Calculated properties

formula & symmetry & system & method & remark & result & lab value \\
\hline
InScZnO4 & R3m & - & LDA & without LO-TO splitting & top optical phonon 654 cm⁻¹ & - \\
ordered Si$_{0.5}$Ge$_{0.5}$ & P1 & pressure: 2.5 GPa & PBE & - & lattice constant a 5.728 Å; lattice constant b 5.881 Å; lattice constant c 5.881 Å; density 4.358 g/cm³; mean distance to the nearest neighbour 2.392 Å; shortest distance from Ge to its first shell of neighbours 2.418 Å & - \\
TiMoCSn & Pmm2 & pressure: 6 GPa & r²SCAN+rVV10 & - & density of states within about 0.2 eV of the Fermi level 0.861 states/eV per atom & - \\
ordered Hg$_{0.5}$Zn$_{0.5}$S & Cm & -0.75% (010) biaxial strain & PBE0@PBE & - & calculated band gap 2.19 eV & - \\
ordered Hf$_{0.25}$Zr$_{0.75}$Si & Pmmn & - & PBEsol & - & volume 17.5 Å³ per atom & - \\
Ru8SiGe3 & P-6m2 & - & r2SCAN & - & spin polarisation near the Fermi level -38.99 %; largest spin moment on one atom 1.387 μB & - \\
ordered Sn$_{0.25}$Ge$_{0.25}$Si$_{0.5}$O$_2$ & Pm & -1.5% (001) biaxial strain & PBEsol & - & mean electron mass 0.35 electron masses & - \\
SiZrCN & P4/mmm & - & PBE & - & bulk modulus 207 GPa & - \\
Ni$_2$OSCl$_2$ & Pmm2 & - & rev-vdW-DF2 & - & density 3.901 g/cm³; mean distance to the nearest neighbour 2.143 Å; lattice constant a 3.177 Å; lattice constant b 4.345 Å; lattice constant c 7.287 Å; mean distance from the Cl site to its 2 nearest neighbours 2.247 Å & - \\
Ru & Fm-3m & - & PBEsol & - & volume 13.4 Å³ per atom & Ru (P63/mmc): volume = 13.55 Å³/atom (diffraction) \\
ordered Ba$_{0.5}$Sr$_{0.5}$TiO$_3$ & I4mm & -1.2% (001) biaxial strain & r2SCAN & - & strain normal to the (001) plane 1.510 % & - \\
PdPtNi$_6$ & Pmm2 & - & EAM (force field) & - & shear modulus (Hill average) 59.86 GPa; Young's modulus (Hill average) 161.8 GPa & - \\
MoRh & R$\bar{3}$m & - & PBE & without LO-TO splitting & top optical phonon 182 cm⁻¹ & - \\
Cd$_5$ZnS$_5$Se & P31m & - & PET-OMat-S (machine-learned potential) & - & bulk modulus 53 GPa & - \\
LiI & P63mc & - & TPSS & - & calculated smallest direct gap 4.724 eV & LiI (P63mc): optical gap = 6.12 eV (film, exciton spectrum) \\
LaYNi2O6 & P4/mmm & - & SevenNet-0 (machine-learned potential) & - & volume 11.1 Å³ per atom & - \\